First-principles data

monoclinic MoTaS2Se2 (No. 6), sheet, 2 ML
functional: DFT-PBEsol
workfunction: 5.72 eV

orthorhombic SnHfO4 (010) (No. 65), 10.4 Å thick layer
functional: DFT-PBE
electron affinity (EA): 5.75 eV

rhombohedral SbGaSe2Te (No. 160), sheet, thickness 1 layer
functional: PBEsol+D3
remark: doubtful
VBM depth below vacuum: 4.46 eV

Pd (Fm-3m), (111) surface, 9.1 Å film
functional: optB88-vdW
remark: doubtful: it includes the strain energy of another functional's geometry
surface energy σ: 1.58 J m⁻²
experiment: Pd (fcc, Fm-3m): mean surface energy 2.1 J/m²

trigonal Mo2W2S7Te (No. 156), substitutional Cl impurity at the S site (site 5 of 7), 1 out of 21
functional: r2SCAN+D3(BJ)
remark: doubtful
substitution energy E_sub: 1.52 eV

monoclinic TiWZr2Se8 (No. 10)
functional: rev-vdW-DF2
unit cell dimension a: 6.124 Å
unit-cell edge length b: 7.154 Å
length of lattice vector c: 6.191 Å
density: 6.404 g/cm^3
nearest-neighbor distance averaged over all atoms: 2.592 Å
∠(a, c) of the conventional cell: 90.08 degrees

orthorhombic CuLi2O2 (No. 71)
functional: DFT-PBEsol
unit cell dimension a: 2.883 Å
unit-cell edge length b: 3.690 Å
length of lattice vector c: 9.149 Å
experiment: a = 2.86 Å (295 K, powder XRD, on the paper's own axes)

cubic PdSe2 (111) (No. 205), 7.3 Å thick layer
functional: DFT-PBE
surface energy σ: 0.57 J m⁻²

monoclinic ordered Zr0.5Ti0.5Te2 (No. 10), substitutional Hf impurity at the Ti site, 1 out of 4
functional: MACE-MPA-0 (machine-learned potential)
remark: doubtful: it includes the strain energy of another functional's geometry
substitution energy E_sub: -0.39 eV

Ti2Te2P (R-3m), sheet, 1 layer
functional: rev-vdW-DF2
E_form: -0.89 eV per atom

trigonal ordered Ge0.2Si0.8C (No. 156)
functional: DFT-PBEsol
unit cell dimension a: 3.109 Å
length of lattice vector c: 12.72 Å

Ni2LaSi2, (100) film, roughly 8 angstroms thick, using the ordered phase's crystallographic axes, outermost lanthanum atoms replaced by calcium
functional: DFT-PBEsol
nearest-neighbor distance averaged over all atoms: 2.384 Å
vertical height h between the lowest and highest atoms: 6.196 Å
distance from a substituent to the closest unsubstituted atom of the slab: 3.025 Å

monoclinic GeSiN2O (No. 8), substitutional Al impurity at the Si site, 1 out of 6
functional: WC
remark: doubtful: it includes the strain energy of another functional's geometry
substitution energy E_sub: 1.64 eV

monoclinic SnCu2MgSe4 (100) (No. 12), 19.0 Å thick layer
functional: DFT-PBE
surface energy σ: 0.22 J m⁻²

HfZr2TiN4 (P2/m), neutral Ti-on-Hf antisite, 32-atom cell
functional: DFT-r2SCAN
average displacement of first-nearest-neighbor atoms away from the defect site: -0.019 Å
largest displacement magnitude among host-lattice atoms: 0.047 Å

orthorhombic Mo4Ta (010) (No. 69), 8.9 Å thick layer
functional: SevenNet-l3i5 (machine-learned potential)
surface energy σ: 2.42 J m⁻²

rhombohedral ordered InSe0.5S0.5 (No. 160)
functional: rVV10
bulk modulus: 30 GPa

Li3PSeS3 (Cm), Cl substituting for Se, 1 in 8
functional: PBEsol+D3
remark: doubtful: it includes the strain energy of another functional's geometry
substitution energy E_sub: -0.61 eV

Zr2NiZnAl2 (C2/m), (010) surface, 5.7 Å film
functional: DFT-PBEsol
mean density of states in a window of roughly ±0.2 eV centred on EF: 0.829 states/eV per atom

tetragonal GaLa6As (No. 123), substitutional Si impurity at the As site, 1 out of 4
functional: PET-OMat-S (machine-learned potential)
substitution energy E_sub: 1.00 eV

trigonal SnPdAg2 (11-20) (No. 156), 4.6 Å thick layer
functional: DFT-PBEsol
workfunction: 4.50 eV

monoclinic Al4Ga4P5As3 (No. 8), substitutional Si impurity at the P site (site 2 of 5), 1 out of 10
functional: DFT (LDA)
remark: doubtful: it includes the strain energy of another functional's geometry
substitution energy E_sub: 2.05 eV

monoclinic AlGa2AsSb2 (No. 8)
functional: DFT-PBE
mean atomic volume: 27.9 A^3/atom

tetragonal AlIn2As3 (100) (No. 119), 10.5 Å thick layer
functional: optB88-vdW
electron affinity (EA): 4.10 eV